According to PBE, La2AlGe in Pmmn has a ΔH_f of -0.65 eV atom⁻¹.
According to r²SCAN, SrY₄Si₄ in Pmmn has a ΔH_f of -0.76 eV atom⁻¹.
At the r2SCAN+rVV10 level, CsAg₃Te₂ in C2/m shows a ΔH_f of -0.48 eV atom⁻¹.
At the r2SCAN+rVV10 level, ZnSbO₂Cl in Cmcm shows a ΔH_f of -1.43 eV atom⁻¹.
At the r²SCAN level, cubic perovskite SrMnO₃ shows a ΔH_f of -2.59 eV atom⁻¹.
At the r²SCAN level, Rb₄ThO₄ in P4̄2₁c shows a ΔH_f of -2.10 eV atom⁻¹.
At the r2SCAN+rVV10 level, Y2GeCl2 in R-3m shows a ΔH_f of -1.96 eV atom⁻¹.
According to r2SCAN+D4, GaTeBr in Pnnm has a ΔH_f of -0.68 eV atom⁻¹.
According to r²SCAN, cristobalite-type BAsO₄ has a ΔH_f of -1.82 eV atom⁻¹.
According to r²SCAN, Sr₂NdNi₄ in R3̄m has a ΔH_f of -0.14 eV atom⁻¹.
According to r²SCAN, hemimorphite (Zn₄Si₂O₇(OH)₂·H₂O) has a ΔH_f of -1.88 eV atom⁻¹. As measured, it has a formation enthalpy of -3865 kJ/mol for Zn4Si2H4O10 (298.15 K, melt solution calorimetry).
At the r²SCAN level, Bi₄Si₉O₂₄ in P6̄ shows a ΔH_f of -2.57 eV atom⁻¹.
At the r²SCAN level, ZrNbCo2As2 in P21/m shows a ΔH_f of -0.67 eV atom⁻¹.
At the PBE level, BaRh in Cmcm shows a ΔH_f of -0.17 eV atom⁻¹.
At the r²SCAN level, defect chalcopyrite HgGa₂Se₄ shows a ΔH_f of -0.61 eV atom⁻¹.
At the r²SCAN level, LaThNi₄ in Cmmm shows a ΔH_f of -0.32 eV atom⁻¹.
According to r2SCAN+rVV10, CaThIr in F-43m has a ΔH_f of -0.45 eV atom⁻¹.
At the r2SCAN+rVV10 level, Cs₂Zn₃O₄ in C2/c shows a ΔH_f of -1.58 eV atom⁻¹.
According to r²SCAN, Mg₂Zn₁₁ in Pm3̄ has a ΔH_f of -0.08 eV atom⁻¹. When Mg2Zn11 (Pm-3) is measured, the formation enthalpy is -116.5 kJ/mol, or -0.09286 eV/atom (298 K, acid solution calorimetry).
At the PBE level, delta-AuSn in P63/mmc shows a ΔH_f of -0.18 eV atom⁻¹. In the lab, AuSn (P63/mmc) shows a formation enthalpy of -30.5 kJ/mol, or -0.158 eV/atom (hexagonal, 298 K).
According to r2SCAN+rVV10, delafossite CuAlO₂ in R3̄m has a ΔH_f of -2.33 eV atom⁻¹.
At the r²SCAN level, perovskite YScO₃ shows a ΔH_f of -3.85 eV atom⁻¹.
At the r²SCAN level, LaHfN₂ in R3̄m shows a ΔH_f of -1.78 eV atom⁻¹.
According to r²SCAN, KPrO₂ in R3̄m has a ΔH_f of -2.81 eV atom⁻¹.
At the r2SCAN+D4 level, TiOF in P2₁/c (NSP calculation) shows a ΔH_f of -3.40 eV atom⁻¹.
At the r²SCAN level, Zr5Al2Si in Cmcm shows a ΔH_f of -0.56 eV atom⁻¹.
According to r²SCAN, PbTiO₄ in P4̄2₁m has a ΔH_f of -2.09 eV atom⁻¹.
According to r²SCAN, TbAsS in Cmce has a ΔH_f of -1.82 eV atom⁻¹.
At the r²SCAN level, TbTh₂Al₅Ge₂ in Cmmm (NSP calculation) shows a ΔH_f of -0.44 eV atom⁻¹.
At the r²SCAN level, LaTmSiO₅ in C2/c shows a ΔH_f of -3.66 eV atom⁻¹.
At the r2SCAN+rVV10 level, Tl2BiCu3Se4 in P-1 shows a ΔH_f of -0.32 eV atom⁻¹.
At the r2SCAN+rVV10 level, TlScS₂ in P6₃/mmc shows a ΔH_f of -1.61 eV atom⁻¹.